Computed values

| formula | symmetry | case | functional | remark | result | experimental value |
|---|---|---|---|---|---|---|
| LuAlSe3 | C2/m | - | MACE-MPA-0 (machine-learned potential) | - | minimum optical phonon frequency ω_min at the Γ point (imaginary modes negative) 38.35 cm-1 | - |
| cadmium iodide | - | 2D sheet | r2SCAN | doubtful | hole effective mass mh* harmonically averaged over directions 0.721 m₀ | - |
| BaHg2P2 | P-3m1 | - | PET-OMat-S (machine-learned potential) | - | minimum optical phonon frequency ω_min at the Γ point (imaginary modes negative) 39.15 cm-1 | - |
| LiNiGa | P-62m | - | PET-OMat-S (machine-learned potential) | without LO-TO splitting | highest Γ-point phonon frequency 411 cm-1 | - |
| ordered W0.5Mo0.5O3 | P4cc | - | PBEsol | - | formation energy from the elements -2.11 eV atom⁻¹ | - |
| Al2GaP2As | P3m1 | +3% biaxial strain in the (10-10) plane | PET-OMAD-S (machine-learned potential) | - | atomic volume 22.0 Å3/atom | - |
| RuGe | Pm-3m | -1.2% strain applied along the [001] axis | LDA | - | strain-induced change in total energy 2.448 meV atom⁻¹; applied uniaxial stress (σ > 0 for tension) -4.900 GPa | - |
| 6H-silicon carbide | - | P63mc starting geometry | PBE+D3 | - | elastic stiffness c33 551.6 GPa; elastic stiffness c44 167.5 GPa; ΔE relative to the WZ phase -4.77 meV atom⁻¹; ν (Hill average) 0.157; HV (empirical estimate) 29.39 GPa; isotropic aggregate VP 12.20 km/s | C33 550 GPa (6H), C44 163 GPa (6-layer polytype, single crystal, 300 K), Poisson's ratio 0.16 (α (mainly 6H), ceramic, hot-pressed, Al-based sintering aid, ultrasonic wave speeds), Knoop hardness 24.32 GPa (6H), longitudinal speed of sound 13260 m/s (6H, 300 K) |